Computed values

Calculations on W3CoB3 (Cmcm, no. 63) with r2SCAN meta-GGA yield a magnetic moment per atom of 0.00 Bohr magnetons per atom. Calculations on ZnSbO2Cl (P21/m, no. 11) with r²SCAN+rVV10 yield a G-modulus of 27 GPa and a modulus of elasticity of 70 GPa. With r2SCAN meta-GGA, we obtain for Ta2CoSi2 (C2/m, no. 12) a magnetic moment per atom of 0.00 Bohr magnetons per atom. With perturbation theory (r²SCAN), we obtain for Ba3Hf2O7 (I4/mmm, no. 139) a high-frequency dielectric constant used as input to AMSET of 4.2. Calculations on CaPrCrO4 (Cmc21, no. 36) with HSE06, on the structure from r²SCAN+U yield a clamped-ion dielectric permittivity ε(∞) of 4.34. With HSE06 hybrid DFT, we obtain for Rb4PbP2Se8 (Ibam, no. 72) a calculated direct band gap of 2.70 eV. Calculations on Ni3AlO6 (R3, no. 146) with r²SCAN+U yield a largest local moment of 1.40 μB, a μ_0M of 0.39 T, an absolute value of the spin polarization at E_F of 100 % and an E(lowest non-FM order) − E(FM) of 14 meV per magnetic atom. With r2SCAN meta-GGA, we obtain for Sr2Pd3In (R-3m, no. 166) a magnetic moment per atom of 0.00 Bohr magnetons per atom. When AlAs (F-43m) is measured, the thermal conductivity is 0.91 W/(cm K) (zincblende, 300 K). With Boltzmann equation in the hybrid HSE06, we obtain for AlAs (temperature: 300) an average lattice thermal conductivity at 300 K from the Boltzmann transport equation (HSE06) of 97.84 W/m·K, a HSE06 Boltzmann-transport lattice thermal conductivity κ_l along the poorest-conducting direction at 300 K of 97.84 W/m·K, a max/min LTC anisotropy at 300 K (DFT-HSE06 + BTE) of 1.00, a phonon ⟨Γ/ω⟩ at 300 K (HSE06, BTE) of 0.25 % and a wave-like tunneling fraction of κ_L at 300 K from the Boltzmann transport equation with HSE06 of 0.32 %. With an optimally tuned hybrid (PBE-based), we obtain for Ba(SH)Br (P63mc) a tuned amount of Fock exchange in the short range of 40.5 % and a ⟨r²⟩ − ⟨r⟩² of the Wannier function used for tuning of 4.89 Å². Calculations on orthorhombic Cd2SnO4 with Boltzmann equation in r²SCAN yield a coherence fraction κ_C/(κ_P + κ_C) at 300 K from r2SCAN BTE calculations of 6.00 %, a r2SCAN Boltzmann-transport lattice thermal conductivity anisotropy (highest/lowest direction) at 300 K of 1.78, a lattice contribution to the thermal conductivity along the least conducting axis at 300 K, calculated by solving the BTE with the r²SCAN functional of 5.35 W/m·K, an average relative linewidth ⟨Γ/ω⟩ at 300 K from the r2SCAN phonon Boltzmann equation of 2.90 % and a Tr(κ_L)/3 at 300 K from DFT (r2SCAN) and the Boltzmann transport equation of 6.99 W/m·K. Calculations on the (10-13) surface of Lu3P2Se (P-3m1) with r2SCAN meta-GGA yield a surface energy of 0.97 J/m2. Calculations on Ba3CrO6 (Cmc21, no. 36) with r2SCAN meta-GGA yield a low-frequency dielectric constant of 11.2. Calculations on CaGa2S4 (P21/c, no. 14) with HSE06 hybrid DFT yield an enthalpy of formation of -1.26 eV atom⁻¹. Calculations on MgSe2O5 (Pbcn) with r2SCAN meta-GGA yield an average volume per atom of 13.4 Å³ per atom. Calculations on ordered W0.875Mo0.125 (Im-3m, no. 229) with r2SCAN meta-GGA yield a magnetic moment per atom of 0.00 Bohr magnetons per atom. Calculations on Mg2ZrSn (P4/mmm, no. 123) with r2SCAN meta-GGA yield an enthalpy of formation of -0.32 eV atom⁻¹. With r2SCAN meta-GGA, we obtain for Ag2FeI4 (I-42m) a magnetic moment per atom of 0.00 Bohr magnetons per atom. With r2SCAN meta-GGA, we obtain for YAuIn2 (Cmcm, no. 63) a bulk modulus B of 84 GPa. Calculations on Mg2In7 (P-31m, no. 162) with isotropic Eliashberg theory in r²SCAN yield a r2SCAN-based isotropic Migdal–Eliashberg critical temperature corrected for spin-orbit interaction where applicable of 2.9 K. With HSE06 hybrid DFT, we obtain for AgCd2AlS4 (Pmn21, no. 31) a calculated direct band gap of 2.63 eV, a density of 4.32 g/cm3 and an energy relative to competing phases of -3 meV/atom. Experimentally, ZrS3 (P21/m) has a smallest direct gap of 2.57 eV (ZrSe3 type, single crystal, E perpendicular to b, optical absorption). Calculations on ZrS3 (P21/m, no. 11) with HSE06 hybrid DFT yield a calculated direct band gap of 2.05 eV. With r2SCAN meta-GGA, we obtain for Ca2SnGe2 (P4/mbm, no. 127) a density of 4.66 g/cm3, an energy relative to competing phases of 17 meV/atom, a cohesive energy per atom of 3.65 eV atom⁻¹ and a DOS at the Fermi level of 0.39 per eV per atom. With r2SCAN meta-GGA, we obtain for Na2BaSiS4 (I-42m, no. 121) an average volume per atom of 24.6 Å³ per atom. Calculations on the (311) surface of VFe (Fd-3m) with r2SCAN meta-GGA yield a surface energy of 2.51 J/m2. Calculations on Fe2Co5Si (Pbam) with Meep, on r²SCAN yield a WGP ER (λ = 248 nm) of 20.4 dB and a 248 nm transmittance as a wire-grid polarizer of 44 %. Calculations on SrBi2Te4 (R-3m, no. 166) with rev-vdW-DF2 yield an average volume per atom of 35.6 Å³ per atom. With r²SCAN+rVV10, we obtain for the (100) surface of ZnIn3AsSe4 (P1) a surface energy of 0.64 J/m2. Calculations on Ca5Sn2 (Cccm, no. 66) with Meep, on r²SCAN yield a WGP ER (λ = 193 nm) of 6.2 dB and a 193 nm transmittance as a wire-grid polarizer of 21 %. With r2SCAN meta-GGA, we obtain for Ca3ScSi8 (P-4m2) an average volume per atom of 19.8 Å³ per atom. With r2SCAN meta-GGA, we obtain for MgHfN2 (I41/amd) a V_zz(N) of 0.79 10²¹ V/m², an EFG asymmetry parameter η at N of 0.73 and an upper NQR transition frequency ν_+ of ¹⁴N of 0.363 MHz. Measurements on SrGe2 (P-3m1) find a volume of 25.11 Å³/atom (diffraction). With r2SCAN meta-GGA, we obtain for SrGe2 (I41/amd, no. 141) an average volume per atom of 25.4 Å³ per atom.